Simulation summary

AlCo$_{2}$Fe$_{2}$GaNi$_{2}$ (P$\bar{4}$m2, no. 115)
functional: r2SCAN
remark: metallic, and in good metals electrons carry most of the heat
bulk over shear modulus: 2.11
longitudinal sound speed: 6.14 km/s
transverse sound speed: 3.31 km/s
mean sound speed: 3.69 km/s
Debye temperature: 484 K
minimum lattice thermal conductivity: 1.4 W/(m K)

NiSe$_{5}$Zn$_{4}$ (P1, no. 1)
functional: r2SCAN
electrons per atom (filled shells, Zn 3d): 10
band centre from the valence band top (filled shells, Zn 3d): -6.89 eV
electrons per atom (filled shells, Ni 3d): 8.5
band centre from the valence band top (filled shells, Ni 3d): -2.81 eV
electrons per atom (filled shells, Se 4p): 5.1
band centre from the valence band top (filled shells, Se 4p): -3.03 eV

InGaThCl6 (P-31c)
functional: r2SCAN+rVV10
field gradient Vzz (In): 1.64 ×10²¹ V/m²
field gradient's asymmetry (In): 0.00
quadrupole coupling size (In): 30.7 MHz
highest NQR line (In): 5.11 MHz
field gradient Vzz (Ga): 0.75 ×10²¹ V/m²
field gradient's asymmetry (Ga): 0.00

BaPd$_{2}$Zn$_{5}$ (Immm, no. 71)
functional: r2SCAN
absorption of a small sphere in water (400 to 700 nm): 25 μm²/μm³
absorption of a small sphere in water (700 to 1350 nm): 3.0 μm²/μm³

C16H15AgN4O3S (P-1)
functional: r2SCAN+rVV10 shifted to the HSE06 gap
refractive index at long wavelengths: 1.77
electronic permittivity: 3.14
refractive index at 589 nm: 1.83
birefringence at long wavelengths: 0.142
birefringence at 589 nm: 0.179
Abbe number: 17

CaFeO$_{6}$Ti$_{2}$ (P4$_{2}$/nmc, no. 137)
functional: r2SCAN+U
mean Bader charge (Ca): 1.59 e
mean Bader charge (Fe): 1.47 e
mean Bader charge (Ti): 2.39 e
mean Bader charge (O): -1.31 e

GePdTi (P$\bar{6}$2m, no. 189)
functional: r2SCAN
reflectance (450 nm): 47 %
reflectance (550 nm): 51 %
reflectance (633 nm): 49 %
reflectance (650 nm): 51 %

B$_{10}$Ba$_{3}$Br$_{2}$O$_{17}$ (C2/c, no. 15)
functional: r2SCAN
volume: 13.4 Å³ per atom
measured: volume = 13.26 Å³/atom (293 K, diffraction)